Computed values

r²SCAN+D4 predicts that CdSb4Se7 (P-3m1) has a theoretical Kane parameter E_p for the transition across the lowest direct bandgap of 0.51 eV and a theoretical absorption onset relative to the band gap of 0.45 eV. r²SCAN predicts that rhombohedral NaSn2As2 (R-3m, No. 166) has a formation energy from the elements of -0.3 eV atom⁻¹. r²SCAN+rVV10 predicts that orthorhombic CsAlGeTe3 (Cmcm, No. 63) has a mass density of 4.92 g/cm3, a formation energy with respect to competing phases of 42 meV per atom and a cohesive energy E_c of 3.33 eV atom⁻¹. r²SCAN gives orthorhombic Ca2Pt2Ga (Immm, No. 71) a total magnetic moment per atom of 0.0 Bohr magnetons per atom. r²SCAN gives hexagonal ThAu2 (P6/mmm, No. 191) a minimum eigenvalue of the electron-phonon resistivity tensor ρ_e-ph at 300 K of 19.85 uOhm cm, a resistivity anisotropy ρ_max/ρ_min of 1.14, a ρ_ph(77 K) from Ziman's formula with r2SCAN of 4.80 uOhm cm, a r2SCAN phonon-limited TCR at 300 K of 0.34 % per K, a τ_Drude (300 K, r2SCAN) of 10.8 fs and an intraband plasma energy at the r2SCAN level of 4.58 eV. the static χ⁽²⁾, static, by perturbation theory gives PbFCl-type CaHCl (P4/nmm) a largest zero-frequency second-harmonic coefficient d for co-polarized fields of 0.00 pm/V and a static powder d_eff of 0.00 pm/V. GGA-PBEsol gives hexagonal Zr2CdN (P6_3/mmc, No. 194) a phonon-limited (1/ρ)(dρ/dT) at T = 300 K of 0.39 % per K. r²SCAN+rVV10 predicts that tetragonal CaGaBr (P4/nmm, No. 129) has a total magnetic moment per atom of 0.0 Bohr magnetons per atom. HSE predicts that tetragonal YPO4 has a theoretical minimum direct band gap of 8.06 eV, a mass density of 4.25 g/cm3 and a formation energy with respect to competing phases of -173 meV per atom. In experiments on it, the optical gap is 8.55 eV (powder, 7 K, exciton peak in VUV luminescence excitation spectrum) and the density is 4.307 g/cm³ (xenotime (zircon type), 299 K, X-ray density, X-ray diffraction). r²SCAN gives orthorhombic CaAgAs (Pnma, No. 62) an α_V/3 at 300 K (r2SCAN, full QHA) of 20.7 10⁻⁶/K and a magnitude of negative relative to positive mode contributions to the thermal expansion coefficient at 300 K (r2SCAN) of 0.0 %. r²SCAN gives tetragonal PaAs2 (P4/nmm, No. 129) an intraband plasma energy at the r2SCAN level of 3.78 eV, a r2SCAN resistivity of a square wire of width 8 nm at 300 K of 40.3 uOhm cm, a ρ_ph(77 K) from Ziman's formula with r2SCAN of 6.09 uOhm cm, a r2SCAN phonon-limited TCR at 300 K of 0.349 % per K, a τ_Drude (300 K, r2SCAN) of 10.7 fs and a resistivity anisotropy ρ_max/ρ_min (r2SCAN) of 6.8. r²SCAN gives NbTe2 (P63/mmc) (remark: the magnetic order is undecided) a total magnetic moment per atom of 0.0 Bohr magnetons per atom. r²SCAN+rVV10 predicts that tetragonal Cs2MnSnCl6 (P4/mbm, No. 127) has a volume per atom of 30 A^3/atom. r²SCAN gives tetragonal NaZn2Ga2 (I4/mmm, No. 139) a total magnetic moment per atom of 0.0 Bohr magnetons per atom. r²SCAN gives LiBaScF6 (F-43m) a mass density of 3.83 g/cm3, a formation energy with respect to competing phases of 66 meV per atom and a cohesive energy E_c of 5.40 eV atom⁻¹. r²SCAN gives tetragonal TiAl2Si (I-4m2, No. 119) a r2SCAN electron-phonon resistivity at 300 K in the lowest-resistivity direction of 28.76 uOhm cm, a resistivity anisotropy ρ_max/ρ_min (r2SCAN) of 2.39, a ρ_ph(77 K) from Ziman's formula with r2SCAN of 2.27 uOhm cm, a r2SCAN phonon-limited TCR at 300 K of 0.433 % per K, a τ_Drude (300 K, r2SCAN) of 44.3 fs and an intraband plasma energy at the r2SCAN level of 1.76 eV.